Computed values

[rVV10] chalcopyrite MgSiAs2 [I-42d]: E_form = -0.3 eV atom⁻¹
[HSEsol] Li2TaNbO6 [C2/c]: calculated bandgap energy = 5.3 eV
[MACE-MPA-0 (machine-learned potential)] Ti3NbCo8 [R3m], +3% biaxial strain in the (11-20) plane: average volume per atom = 13 A^3/atom
[DFT (PBE)] InGa2As3 [Imm2], +1% biaxial strain in the (010) plane, other dimensions held: ΔE vs. the undeformed cell = 2.003 meV atom⁻¹, direction-averaged in-plane stress σ_ip (positive for tension) = 1.316 GPa
[SevenNet-l3i5 (machine-learned potential)] AuCuAl2O4 [P-6m2, No. 187]: average volume per atom = 11 A^3/atom
[DFT (r2SCAN)] Y3ScO6 [P3m1, No. 156], lattice parameters set to La3ScO6 values (remark: doubtful): direction-averaged hole mass m_h (harmonic mean) = 1.339 m_0
[bond-order (force field)] Cd4Se3Te [P3m1, No. 156], +3% [0001] uniaxial strain, lateral dimensions fixed (remark: without LO-TO splitting): highest Γ-point phonon frequency = 211 cm⁻¹
[DFT-LDA] MnZnTiO4 [Imma, No. 74], +1.5% [001] uniaxial strain, lateral dimensions fixed: magnetic moment per atom = 0.7 μB/atom
[DFT (PBE)] HfZrTiN3 [Imm2, No. 44], biaxial ε_∥ = -0.8%, (001) plane: lattice parameter along the a axis = 3.141 Å, b = 4.444 Å, length of lattice vector c = 9.556 Å, ρ_calc = 8.954 g/cm^3, mean NN distance = 2.205 Å, shortest Ti–X distance (X in the first shell) = 2.203 Å
[DFT (PBEsol)] HgCuO [Cmme, No. 67]: ρ_calc = 8.836 g/cm^3, mean NN distance = 1.998 Å, lattice parameter along the a axis = 5.645 Å, b = 8.640 Å, length of lattice vector c = 4.317 Å, average of the 2 shortest interatomic distances from the Hg site = 2.399 Å
[PBE+D3(BJ)] PTaF8 [Cmmm, No. 65] (remark: without LO-TO splitting): highest Γ-point phonon frequency = 667 cm⁻¹
[optB86b-vdW] Cu2H [C2/m]: average DOS within approximately ±0.2 eV of the Fermi level = 0.157 states/eV per atom, Fermi velocity averaged over the Fermi surface = 9.464 10⁵ m/s
[DFT (r2SCAN)] MoO3 [Pna21], +2.25% shear strain between [001] and [010]: conduction-band effective mass = 0.50 m_0
[DFT (PBE)] Ba2TiSnO6 [P4/mmm, No. 123], biaxial ε_∥ = +1%, (001) plane: lattice parameter along the a axis = 4.160 Å, length of lattice vector c = 8.143 Å, ρ_calc = 6.329 g/cm^3, mean NN distance = 2.200 Å, shortest Ti–X distance (X in the first shell) = 1.956 Å, longest Ti–neighbour distance in the first coordination sphere = 2.080 Å
[AM05] Al4SbAs3 [P-43m]: calculated bandgap energy = 0.7 eV
[MACE-MPA-0 (machine-learned potential)] PtNi5 [P2/m]: lowest zone-center optical phonon frequency (negative if imaginary) = 94.60 cm⁻¹
[PBE+D3(BJ)] demicheleite-(Cl) (BiSCl) [Pnma, No. 62], biaxial ε_∥ = +1.5%, (001) plane: average volume per atom = 25 A^3/atom; vs measured: unstrained BiSCl (Pnma): volume 25.79 Å³/atom (diffraction)
[PET-OMAD-S (machine-learned potential)] Rb2BiNbO6 [Fm-3m, No. 225]: G_Hill = 92.88 GPa, VRH-averaged elastic modulus E = 227.4 GPa, C11 = 298.7 GPa, C12 = 56.56 GPa, C44 = 77.70 GPa, VRH Poisson's ratio = 0.224
[DFT (PBE)] Ge2SiN4 [R3m], +1.5% biaxial strain in the (0001) plane: calculated bandgap energy = 1.9 eV
[DFT (PBE)] Zn2GaSi [Fm-3m], at 8 GPa: lattice parameter along the a axis = 6.239 Å, ρ_calc = 6.250 g/cm^3, mean NN distance = 2.702 Å, shortest Zn–X distance (X in the first shell) = 2.702 Å, longest Zn–neighbour distance in the first coordination sphere = 2.702 Å, volume change = -9.497 %
[PET-OMAD-S (machine-learned potential)] Al4PNS3 [P-6m2] (remark: without LO-TO splitting): highest Γ-point phonon frequency = 512 cm⁻¹
[PW91] Mg2SSe [P-4m2, No. 115]: average volume per atom = 25 A^3/atom
[PET-OMat-S (machine-learned potential)] CaLaAl8 [Cmmm, No. 65]: lowest zone-center optical phonon frequency (negative if imaginary) = 79.29 cm⁻¹
[DFT-LDA] wurtzite GaP, biaxial ε_∥ = +2%, (10-10) plane (remark: without LO-TO splitting): highest Γ-point phonon frequency = 365 cm⁻¹; vs measured: unstrained GaP (F-43m): highest zone-centre phonon 366 cm⁻¹ (300 K, infrared reflectivity)